Simulation summary

| formula | symmetry | system | theory | remark | result | experiment |
|---|---|---|---|---|---|---|
| Sc4MoAl3 | Fmmm | - | PBEsol | - | lattice constant a 6.676 angstrom; b lattice parameter 6.691 angstrom; lattice parameter c 13.31 angstrom; mass density 3.986 g/cm^3; ⟨d_NN⟩ 2.860 angstrom; mean bond length at the Sc site for 14-fold coordination 3.082 angstrom | - |
| Ni2Ag2In5Bi | P3m1 | (11-20) surface, 9.0 Å film | optPBE-vdW | doubtful: it includes the strain energy of another functional's geometry | surface formation energy 0.48 J m-2 | - |
| TaMoN | P4/nmm | - | r2SCAN | - | average volume per atom 12.3 A^3/atom | volume = 12.34 Å³/atom (diffraction) |
| VTe2H | R3m | nanosheet, layer number N = 1 | PET-OMat-S+D3(BJ) (machine-learned potential) | - | E_form -0.20 eV/atom | - |